Simulation summary

## Ca2SF2, (11-20) film, about 10 Å thick (on the ordered crystal's own axes), with Zn for the outermost Ca
DFT-HSE06 results
calculated bandgap energy: 3.82 eV

## Ba₂CaMgGe₂ (Pmc2₁)
DFT-PBEsol results
calculated bandgap energy: 0.15 eV

## SnP₂ (Pa-3)
r2SCAN+rVV10 results
calculated bandgap energy: 0.00 eV

## Nb₄InC₂P (P-6m2)
HSEsol results
calculated bandgap energy: 0.00 eV

## CaMgV₄O₁₀ (Amm2)
DFT-HSE06 results
calculated bandgap energy: 3.32 eV

## Ba₅Mg₄In₄(1 0 1) surface (C2/m), thickness t = 9.4 Å
DFT-PBEsol results
calculated bandgap energy: 0.00 eV

## La₂Ni(1 1 0) surface (C2/m), thickness t = 10.5 Å
DFT-HSE06 results
calculated bandgap energy: 0.00 eV

## SrZnO₂ (strontium zinc oxide) (R-3m)
DFT-HSE06 results
calculated bandgap energy: 3.80 eV
measured: SrZnO2 (Pnma): band gap = 3.95 eV (nanostructure, optical absorption edge)

## PbCdSn₂Se₃S (Cm)
CAM-B3LYP results
calculated bandgap energy: 2.91 eV

## In₂GaSb₃ (C2/m)
DFT (LDA) results
calculated bandgap energy: 0.00 eV

## BaMoSbO6 (P312), (11-20) surface, 10.8 Å film
r2SCAN-L results
remark: doubtful: the cells may differ in a second way, such as a distortion that only some of them made, so their differences needn't come from the stated change
calculated bandgap energy: 2.08 eV

## NbRu₃, slab cut parallel to the (0001) plane, with a thickness of about 9 Å
LDA (VWN) results
calculated bandgap energy: 0.00 eV

## Hf₂VS₄Te₂ (C2/m), atomically thin sheet, N = 2 layers
BEEF-vdW results
calculated bandgap energy: 0.00 eV

## Si₄PN₃ (C2/m)
r2SCAN0 results
calculated bandgap energy: 1.61 eV

## ordered BaCaSnAs₁.₅P₀.₅ (Cm)
DFT-HSE06 results
calculated bandgap energy: 1.05 eV

## Sc₆Bi₃Te₂S (C2/m)
DFT (LDA) results
calculated bandgap energy: 0.00 eV

## CdZn₂S₃ (Cc)
DFT-r2SCAN results
calculated bandgap energy: 2.19 eV

## Rb₂SnBr₂Cl₄ (I4/mmm)
HISS results
calculated bandgap energy: 4.03 eV

## KNa2Ga3Te6 (C2/m)
WC results
calculated bandgap energy: 0.00 eV

## Ca₅PdAu₄(1 1 0) surface (P4/mmm), thickness t = 7.5 Å
DFT-HSE06 results
calculated bandgap energy: 0.00 eV

## ordered Hf₀.₅Ti₀.₅NbO₄(1 0 0) surface (Imm2), thickness t = 10.1 Å
HISS results
calculated bandgap energy: 0.00 eV

## BaMnP₂O₇ (P-1)
DFT-HSE06 results
calculated bandgap energy: 5.22 eV

## V₂Rh₃(0 0 1) surface (Immm), thickness t = 6.9 Å
DFT-HSE06 results
calculated bandgap energy: 0.00 eV

## SrZn₂Sn₂(0 1 0) surface (P2₁/m), thickness t = 6.8 Å
r2SCAN+SOC results
calculated bandgap energy: 0.00 eV